DFT results

PBE+D3(BJ) gives trigonal SnZrSe4 (P-3m1) an elastic tensor component C44 of 10.81 GPa.
PET-OMAD-S (machine-learned potential) predicts that Sc2InN3 (I4/mmm) has an elastic tensor component C44 of 121.9 GPa, a Voigt-Reuss-Hill Poisson ratio ν_VRH of 0.236, a longitudinal sound velocity vl (polycrystalline) of 7.766 km s⁻¹, an aggregate shear-wave velocity VS of 4.565 km s⁻¹ and a Debye temperature ΘD from the average sound velocity of 664.8 K.
Measurements on Mo (Im-3m) find a C44 of 110 GPa (bcc), a Poisson's ratio of 0.293 (fiber), a longitudinal speed of sound of 6250 m/s (298 K), a transverse speed of sound of 3350 m/s (bcc) and a Debye temperature of 450 K (compiled low-temperature limit). PBEsol predicts that bcc Mo has an elastic tensor component C44 of 107.8 GPa, a Voigt-Reuss-Hill Poisson ratio ν_VRH of 0.303, a longitudinal sound velocity vl (polycrystalline) of 6.539 km s⁻¹, an aggregate shear-wave velocity VS of 3.476 km s⁻¹ and a Debye temperature ΘD from the average sound velocity of 465.4 K.
PET-OMAD-S (machine-learned potential) predicts that hexagonal Nb4TaC5 (P-6m2) has an elastic tensor component C44 of 72.60 GPa.